In the lab, Li2BeH4 (P21/c) shows a volume of 8.76 Å³/atom (293 K, diffraction). DFT (r2SCAN) predicts that lithium tetrahydroberyllate (Fd-3m, No. 227) has an average volume per atom of 7.4 Å^3/atom. In the lab, SrPtSn (Pnma) shows a volume of 23.97 Å³/atom (diffraction). DFT (r2SCAN) gives the Sr-Pt-Sn compound SrPtSn (Pnma, No. 62) an average volume per atom of 24.4 Å^3/atom.